Simulation summary

Formula	Symmetry	Method	Cell volume per atom [A^3/atom]	lab value
delafossite AgNiO<sub>2</sub>	R-3m	GGA-PBE	11.7	volume 11.45 Å³/atom (diffraction)
Pd<sub>2</sub>S<sub>4</sub>SnW	I-42m	r²SCAN+rVV10	20.7	-
GeInLiTe<sub>4</sub>	Pc	r²SCAN+rVV10	32.4	-
Ca<sub>2</sub>LiNS	P4/mmm	r²SCAN	17.5	-
Bi<sub>4</sub>KLi<sub>2</sub>Na<sub>2</sub>	Cm	r²SCAN+rVV10	29.8	-
Al<sub>2</sub>Be<sub>7</sub>S<sub>10</sub>	C2	r²SCAN	16.1	-
Cs3LaCu2Te4	C2/m	r²SCAN+rVV10	38.2	-
Hf3TiSn2B4	P3m1	GGA-PBEsol	13.9	-
B<sub>6</sub>MoSc<sub>2</sub>	P6/mmm	GGA-PBEsol	9.1	-
B<sub>2</sub>Be	P6<sub>3</sub>mc	r²SCAN	7.6	-
Rb2BeSe2	Ibam	r²SCAN+rVV10	28.8	-
F<sub>5</sub>PdRb<sub>3</sub>	Pnma	r²SCAN+rVV10	20.4	-
BKO<sub>2</sub>	R-3c	r²SCAN	14.2	volume 14.37 Å³/atom (diffraction)
BeI<sub>6</sub>Rb<sub>2</sub>Sr	Pnma	r²SCAN	48.5	-
In3Cr5O12	R3	r²SCAN+U	11.2	-
Ti2Nb2Tc	C2/m	GGA-PBEsol	16.2	-
Al<sub>3</sub>Cs<sub>2</sub>F<sub>12</sub>Na	R-3m	r²SCAN+rVV10	14.2	volume 14.44 Å³/atom (diffraction)
Na2ZnGeS4	Pc	r²SCAN	23.1	-
AsIMgSe<sub>2</sub>	C2/m	r²SCAN+rVV10	26.2	-
CsF<sub>2</sub>O<sub>2</sub>Ta	P-62m	r²SCAN+rVV10	17.5	-
BiGaO<sub>3</sub>	Pc	r²SCAN	15.3	-
Ge<sub>2</sub>Pd<sub>2</sub>Y	I4/mmm	r²SCAN	18.2	-
AlGaY	P-6m2	r²SCAN	21.4	-
Cr<sub>6</sub>InO<sub>24</sub>Rb<sub>2</sub>Tl<sub>3</sub>	Cm	r²SCAN+rVV10	16.1	-
K2PdCl4	P4/mmm	HSE	30.4	volume 28.77 Å³/atom (diffraction)
SrCaSeS3	C2	HSE06+D3	22.2	-
chalcopyrite GeP<sub>2</sub>Zn	I-42d	HSE	20.1	volume 20.05 Å³/atom (diffraction)
CuGe<sub>2</sub>Li<sub>2</sub>	I4<sub>1</sub>/amd	r²SCAN	14.9	-
CuOTl	Cmcm	r²SCAN	19.0	-
BaO<sub>9</sub>Si<sub>3</sub>Ti	P-6c2	r²SCAN+rVV10	13.3	volume 13.31 Å³/atom (diffraction)
IrSiSr	P4/nmm	r²SCAN+rVV10	23.8	-
Sb2Se3	R3m	rev-vdW-DF2	27.6	Sb2Se3 (Pnma): volume 27.09 Å³/atom (diffraction)